Calculated properties

AuGe4CdSb4 in P2, at 3 GPa / GGA-PBEsol / DOS within ~0.2 eV of E_F 0.415 states/eV per atom
tetragonal Mg4GaPb5 in P4/mmm, no. 123 / LDA (VWN) / DOS within ~0.2 eV of E_F 0.440 states/eV per atom
monoclinic Ti5In2 in C2/m, no. 12, uniaxial strain ε = -2% along [001] / rMS-RPBEl / DOS within ~0.2 eV of E_F 0.968 states/eV per atom
hexagonal FeGe in P6/mmm, no. 191 / r²SCAN / DOS within ~0.2 eV of E_F 0.527 states/eV per atom / near-E_F spin polarization 0.85 % / maximum spin magnetic moment on a single atom 2.367 Bohr magnetons [lab value: ordered moment 1.6 μB (single crystal, for Fe, 4.2 K, single-crystal neutron diffraction)]
Cu4FeAl5 in P4/mmm / HSE / DOS within ~0.2 eV of E_F 0.114 states/eV per atom
Ca3Ag2Ga in P4/mmm, +2% biaxial strain in the (100) plane / HSE / DOS within ~0.2 eV of E_F 0.556 states/eV per atom / energy difference ΔE with respect to the unstrained lattice 4.436 meV atom⁻¹ / mean in-plane normal stress in the tension-positive convention 1.338 GPa
tetragonal W2FeB2 in P4/mbm, no. 127, uniaxial strain ε = +1.5% along [001] / mBEEF / DOS within ~0.2 eV of E_F 0.407 states/eV per atom / near-E_F spin polarization -19.03 % / maximum spin magnetic moment on a single atom 1.861 Bohr magnetons
tetragonal Mg3TaAu4 in P4/mmm, no. 123 / HSE / DOS within ~0.2 eV of E_F 0.348 states/eV per atom
tetragonal TiCoNi2Al4 in P4/mmm, no. 123 / r²SCAN / DOS within ~0.2 eV of E_F 0.493 states/eV per atom
tetragonal Ba2MnMoO6 in P4/mmm, no. 123 / GGA-PBEsol / DOS within ~0.2 eV of E_F 0.254 states/eV per atom / maximum spin magnetic moment on a single atom 3.048 Bohr magnetons [lab value: Ba2MnMoO6 (Fm-3m): ordered moment 3.87 μB (for Mn, 1.5 K, neutron powder diffraction)]
trigonal Ag2SnSTe2 in P3m1, no. 156, cell parameters taken from In2SnSTe2 / GGA-PBEsol / DOS within ~0.2 eV of E_F 0.775 states/eV per atom
Co4N3 in I4/mmm / GGA-PBEsol / DOS within ~0.2 eV of E_F 0.953 states/eV per atom
Ti4RhCo3 in P4/mmm / GGA-PBEsol / DOS within ~0.2 eV of E_F 1.159 states/eV per atom / near-E_F spin polarization -0.06 % / maximum spin magnetic moment on a single atom 0.503 Bohr magnetons
Ta2CrFeRu2 in C2/m, +4.5% uniaxial strain along [100] / WC (remark: doubtful) / DOS within ~0.2 eV of E_F 1.198 states/eV per atom / near-E_F spin polarization -14.28 % / maximum spin magnetic moment on a single atom 1.930 Bohr magnetons
hexagonal Sc3O in P6_3/mcm, no. 193 / DFT-LDA / DOS within ~0.2 eV of E_F 1.029 states/eV per atom
trigonal TiRe2S4Se2 in P3m1, no. 156 / vdW-DF3-opt2 / DOS within ~0.2 eV of E_F 0.587 states/eV per atom